DFT results

Task: estimate the MS1 result for GePdTi in P-62m.
Answer: calculated band gap 0.00 eV

Q: What does PET-OMAD-S (machine-learned potential) give for Al2Ga3N4P in R3m (+0.5% biaxial strain in the (10-10) plane)?
A: The min. optical phonon freq. at Γ (imag. as negative) is 71.09 cm⁻¹.

Q: What does HISS give for Al2NiTa in P4/mmm?
A: The calculated band gap is 0.00 eV.

Q: What does DFT-r2SCAN give for BHf2 in R3m?
A: The average volume per atom is 16.3 Å³ per atom.

Q: What does HSE06+D3(BJ) give for At4La4OSe3 in Cm?
A: The electron effective mass is 1.04 m0.

Q: What does DFT-HSE06 give for B2S6SnTi in R-3 (remark: without LO-TO splitting)?
A: The highest-frequency Γ mode without LO–TO splitting is 831 cm⁻¹.

Experiment gives VO (Fm-3m) a volume of 8.57 Å³/atom (diffraction).
Q: What does DFT-PBEsol give for VO (vanadium(II) oxide) in R-3m?
A: The average volume per atom is 8.6 Å³ per atom.

Task: estimate the DFT-r2SCAN result for Ag2NiO4Pd in P2/m (-1% biaxial strain in the (001) plane).
Answer: longest center-to-vertex distance in the Ag coordination polyhedron 2.172 Å and lattice strain perpendicular to the (001) planes 1.016 %

Q: What does TASK give for Ga3InSb5V in R3m?
A: The total magnetic moment per atom is 0.21 μ_B/atom.

Q: What does DFT-PBEsol give for Cu2GeS2Te in Imm2 (-1% uniaxial strain along [010]) (remark: without LO-TO splitting)?
A: The highest-frequency Γ mode without LO–TO splitting is 368 cm⁻¹.

Measurements on unstrained InN (P63mc) find a density of 6.81 g/cm³ (298 K). Measurements on unstrained InN (wurtzite, P63mc) find a = 3.545, c = 5.703 Å (298 K).
Task: estimate the DFT-r2SCAN result for wurtzite indium mononitride in P63mc (-1.5% uniaxial strain along [1-100]).
Answer: lattice parameter a 3.517 Å, c lattice constant 5.748 Å, D_calc 6.877 g/cm3, mean nearest-neighbour distance 2.157 Å, shortest N–X distance (X in the first shell) 2.157 Å and longest center-to-vertex distance in the N coordination polyhedron 2.171 Å

Q: What does DFT-PBEsol give for Ni3Sb in P63/mmc?
A: The near-Fermi-level density of states (DOS, window half-width ≈ 0.4 eV) is 0.803 states/eV per atom and the highest Gamma-point phonon wavenumber of the calculated cell is 265.9 cm⁻¹.